Calculated properties

LuAl3Se6 in P-31c was studied in DFT-r2SCAN, where its formation enthalpy equals -1.3 eV/atom.
Cs2RbCdI5 in I4/mcm was studied in r2SCAN+rVV10, where its formation enthalpy equals -1.4 eV/atom.
triclinic Fe3 Ge1 O12 Sm4 in P-1, #2 was studied in DFT-HSE06, where its formation enthalpy equals -2.7 eV/atom.
Within DFT-r2SCAN, MgB2 in I41/amd is found to have a formation enthalpy of 0.0 eV/atom. Experiment gives MgB2 (P6/mmm) a formation enthalpy of -51.5 kJ/mol (calorimetry).
Within r2SCAN+rVV10, triclinic Au1 Cs2 P7 in P1, #1 is found to have a formation enthalpy of -0.3 eV/atom.
NiMn2GeO6 in R3 was studied in r2SCAN+rVV10, where its formation enthalpy equals -1.9 eV/atom.
triclinic K3 O9 Rb6 Rh2 in P1, #1 was studied in DFT-r2SCAN, where its formation enthalpy equals -1.2 eV/atom.
Within DFT-r2SCAN, orthorhombic Ni4 Pt1 Rh3 in C222, #21 is found to have a formation enthalpy of 0.0 eV/atom.